{"formula": "Mn1 Ta5", "sg": "#65", "xc": "r²SCAN", "longest distance from Ta to its first shell of neighbours [Å]": 3.263}
{"formula": "Nb1 Pt1", "sg": "#221", "xc": "MACE-MPA-0 (machine-learned potential)", "volume [Å³ per atom]": 17}
{"formula": "Lu2 Ni2 Zn1", "sg": "#71", "case": "uniaxially strained by -3% along [100]", "xc": "r²SCAN", "density of states within about 0.2 eV of the Fermi level [states/eV per atom]": 0.617, "energy relative to the unstrained cell [meV/atom]": 5.620, "uniaxial stress, positive in tension [GPa]": -3.260}
{"formula": "Al1 Fe3 Pt12", "sg": "#123", "xc": "HISS", "remark": "not the ground state", "theoretical band gap [eV]": 0.0}
{"formula": "Ba1 P1 Ru2 Sb1", "sg": "#107", "xc": "r2SCAN-L", "density of states within about 0.2 eV of the Fermi level [states/eV per atom]": 0.430}
{"formula": "double perovskite Sr2YTaO6", "case": "under an applied pressure of 12 GPa", "xc": "r²SCAN", "volume [Å³ per atom]": 13, "expt.": "Sr2YTaO6 (P21/c) at ambient pressure: volume = 14.04 Å³/atom (293 K, diffraction)"}
{"formula": "Al2 Co3 Ni1 Pt1 Ti3", "sg": "#8", "case": "uniaxially strained by -2.4% along [010]", "xc": "PBEsol+DMFT", "theoretical band gap [eV]": 0.0}
{"formula": "SiGe7", "sg": "P-4m2", "case": "at 3 GPa", "xc": "PBEsol", "remark": "doubtful: the gap is so narrow that the bands may be inverted", "mean electron effective mass [electron masses]": 0.11}